Computed values

According to PBEsol, Co15Al4 [No. 123] (-3% biaxial strain in the (001) plane, other dimensions held) (remark: doubtful) has an energy relative to the unstrained cell of 28.22 meV/atom.
According to PBE, In2NAs [P3m1] (-0.75% biaxial strain in the (0001) plane) has a density of states within about 0.4 eV of the Fermi level of 0.160 states/eV per atom, an energy relative to the unstrained cell of 1.043 meV/atom and a mean in-plane stress, positive in tension of -0.873 GPa.
At the vdW-DF2 level, YScN2 [No. 123] shows a calculated smallest direct gap of 0.259 eV.
Measurements on Li (Im-3m) find a plasma energy of 6.4 eV (Drude fit to optical data) and a plasma energy of 6.4 eV (by fitting optical data). According to PBEsol, hcp lithium [No. 194] has a density of states within about 0.2 eV of the Fermi level of 0.488 states/eV per atom, a mean Fermi velocity of 7.674 10⁵ m/s, a Drude plasma energy (mean over directions) of 6.589 eV, a Drude plasma energy (in the basal plane) of 6.586 eV, a Drude plasma energy (along c) of 6.595 eV and a resistivity times mean free path, ρλ (mean over directions) of 9.425 10⁻¹⁶ Ω m².
According to r2SCAN, Ba3NiV2O9 [No. 194] has a net magnetic moment of 0.13 μB/atom.
At the PBEsol level, CoPtCu6 [No. 187] shows a formation energy of 0.05 eV/atom.
At the PBEsol level, V2CN [No. 123] (at 8 GPa) shows a lattice constant a of 2.874 Å, a lattice constant c of 4.066 Å, a density of 6.321 g/cm³, a mean distance to the nearest neighbour of 2.033 Å and a mean distance from the V site to its 6 nearest neighbours of 2.033 Å.
At the r2SCAN level, LiV2O5 [No. 31] shows a largest spin moment on one atom of 0.930 μB.